## zinc blende indium(III) phosphide (F-43m)
GFN1-xTB (tight binding) results
polycrystalline longitudinal sound velocity: 4.748 km s⁻¹
transverse acoustic velocity vT in polycrystalline form: 2.379 km s⁻¹
Debye temperature derived from elastic moduli: 265.9 K
observed: longitudinal speed of sound 5.16 km/s, transverse speed of sound 3.1 km/s, Debye temperature 321 K (zincblende, 0 K)

## Na3Ba3Bi2P (P-6)
GGA-PBEsol results
polycrystalline longitudinal sound velocity: 3.232 km s⁻¹
transverse acoustic velocity vT in polycrystalline form: 1.925 km s⁻¹
Debye temperature derived from elastic moduli: 198.3 K

## AlIn5P3As3 (Pm)
PET-OMAD-S (machine-learned potential) results
polycrystalline longitudinal sound velocity: 4.506 km s⁻¹
transverse acoustic velocity vT in polycrystalline form: 2.427 km s⁻¹
Debye temperature derived from elastic moduli: 272.8 K

## Ba2ZnTeO6 (Fm-3m)
PBEsol+U results
polycrystalline longitudinal sound velocity: 5.423 km s⁻¹
transverse acoustic velocity vT in polycrystalline form: 2.870 km s⁻¹
Debye temperature derived from elastic moduli: 404.4 K

## caesium iodide (Fm-3m)
PBE+D4 results
polycrystalline longitudinal sound velocity: 2.013 km s⁻¹
transverse acoustic velocity vT in polycrystalline form: 1.056 km s⁻¹
Debye temperature derived from elastic moduli: 91.01 K
observed: CsI (CsCl structure, Pm-3m): transverse speed of sound 1.267 km/s (polycrystal, derived from elastic constants and density, VRH average); CsI (CsCl type, Pm-3m): longitudinal speed of sound 2.225 km/s (286 K, Hill average from single-crystal constants, ultrasonic pulse), Debye temperature 101 K (298 K, diffraction, X-ray Debye-Waller factors)

## zinc blende aluminium phosphide
revPBE+D3 results
polycrystalline longitudinal sound velocity: 7.994 km s⁻¹
transverse acoustic velocity vT in polycrystalline form: 4.471 km s⁻¹
Debye temperature derived from elastic moduli: 541.1 K
observed: Debye temperature 687 K (300 K)

## platinum (Fm-3m)
PET-OMat-S (machine-learned potential) results
polycrystalline longitudinal sound velocity: 3.879 km s⁻¹
transverse acoustic velocity vT in polycrystalline form: 1.491 km s⁻¹
Debye temperature derived from elastic moduli: 201.3 K
observed: longitudinal speed of sound 4080 m/s (fcc, 293 K), transverse speed of sound 1.67 km/s (298 K), Debye temperature 225 K

## Nb3Au (Pm-3n)
PET-OMAD-S (machine-learned potential) results
polycrystalline longitudinal sound velocity: 4.699 km s⁻¹
transverse acoustic velocity vT in polycrystalline form: 2.200 km s⁻¹
Debye temperature derived from elastic moduli: 285.0 K
observed: Debye temperature 280 K (A15, calorimetric)